Calculated properties

Q: What does HSE06 give for a neutral B vacancy (site 3 of 3) in Ga3Al2B3P8 (P222) (32-atom cell)?
A: The calculated largest gap near EF is 0.595 eV and the calculated energy of the lowest unoccupied state relative to the highest occupied state is 0.000 eV.

Task: estimate the HSE06 result for Zn replacing In in Mg2InGa intermetallic (No. 123) (doped with 12.5% zinc).
Answer: electronic density of states near the Fermi level (within about 0.4 eV) 0.334 states/eV per atom

Q: What does PBEsol give for As replacing Ge (4-fold site) in yttrium palladium gallium germanide (Y2Pd4GaGe3) (No. 21) (substitution level 1/9)?
A: The substitutional energy is 0.12 eV.

Task: estimate the HSE06 result for Ti substituting for Cu in L10 AuCu (P4/mmm) (1 in 16).
Answer: substitutional energy -0.42 eV

Task: estimate the vdW-DF-cx result for the neutral N vacancy (3-fold site) in Hf3N2O3 (No. 36) (32-atom supercell).
Answer: total magnetic moment per cell 0.997 μB and highest spin moment of any atom 0.232 μB

Q: What does PBEsol give for yttrium iron germanide (YFeGe2) (No. 166) (remark: not the ground state)?
A: The elastic constant C12 is 80.26 GPa, the elastic constant C13 is 63.31 GPa, the elastic constant C33 is 143.6 GPa, the elastic constant C44 is 68.28 GPa, the highest spin moment of any atom is 0.733 μB and the isotropic Poisson ratio (VRH) is 0.326.

Q: What does rVV10 give for a sheet of InSbS3 (C2/m) (1 layer)?
A: The effective mass of electrons is 0.54 m0.

Task: estimate the HSE06 result for Ge replacing Ga in Ga2AgAsSe2 (No. 119) (substitution level 1/10).
Answer: calculated largest gap near EF 0.514 eV and calculated energy of the lowest unoccupied state relative to the highest occupied state 0.000 eV

Q: What does PBEsol+DMFT give for a two-dimensional (2D) nanosheet of zirconium vanadium telluride (Zr2VTe6) (No. 12) (N = 2 layers)?
A: The largest persistent d-electron local moment in the paramagnet is 1.801 μB, the largest instantaneous d-shell magnetic moment is 2.401 μB and the mass enhancement m*/m is 2.615.

Q: What does PBEsol give for a neutral Ni-on-Cu antisite in Co3Ni3Cu intermetallic (No. 176) (28-atom supercell)?
A: The electronic density of states near the Fermi level (within about 0.4 eV) is 1.139 states/eV per atom, the spin polarization P close to the Fermi level is -68.28 %, the total magnetic moment per cell is 28.3 μB and the highest spin moment of any atom is 1.708 μB.

Task: estimate the LDA result for VMo3Ga2C2 (P3m1) (remark: doubtful: it includes the strain energy of another functional's geometry).
Answer: ΔEf -0.27 eV atom⁻¹

Task: estimate the r2SCAN result for a (100) slab of indium aluminum nitride (InAl4N5) (No. 82) (3.5 Å thick film).
Answer: calculated direct band gap 0.747 eV
In experiments on Al0.8In0.2N (alloy, P63mc), the band gap is 4.44 eV (film, in the basal plane, 300 K, spectroscopic ellipsometry).